| formula | space group | system | theory | result | measured |
|---|---|---|---|---|---|
| ScCoIn5 | P4/mmm | Cu substituting for Co, 1 in 4 | PBEsol | D(E) averaged from about 0.4 eV below to about 0.4 eV above EF 0.442 states/eV per atom | - |
| CaScSb | I4/mmm | - | optB86b-vdW | D(E) averaged from about 0.4 eV below to about 0.4 eV above EF 1.018 states/eV per atom | - |
| W₂As₃ | #12 | cobalt atom occupying a tungsten lattice site (Co_W) (6-fold site), 1 in every 12 substituted | r2SCAN | D(E) averaged from about 0.4 eV below to about 0.4 eV above EF 0.349 states/eV per atom | - |
| TiNiCu₄Al₂ | #47 | biaxially strained by +1% in the (010) plane (tetragonal {100}) | HSE06 | D(E) averaged from about 0.4 eV below to about 0.4 eV above EF 0.409 states/eV per atom | - |
| In₃GaS₄Te₂ | #8 | - | HISS | D(E) averaged from about 0.4 eV below to about 0.4 eV above EF 0.012 states/eV per atom | - |
| ZrNiAl-type ScRuSi | - | - | HSE06 | D(E) averaged from about 0.4 eV below to about 0.4 eV above EF 0.148 states/eV per atom | - |
| URhSn | #189 | - | r2SCAN | D(E) averaged from about 0.4 eV below to about 0.4 eV above EF 0.875 states/eV per atom; DOS spin polarization near EF 65.15 %; largest local magnetic moment (spin contribution) 2.252 μB | ordered moment = 2.1 μB (for U, by neutron scattering) |
| Mn₂CoGa | #216 | arsenic atom occupying a gallium lattice site (As_Ga), 1 in every 8 substituted | r²SCAN+rVV10 | D(E) averaged from about 0.4 eV below to about 0.4 eV above EF 0.325 states/eV per atom; DOS spin polarization near EF 25.02 %; net magnetic moment of the simulation cell (spin only) 66 μB; largest local magnetic moment (spin contribution) 3.724 μB | - |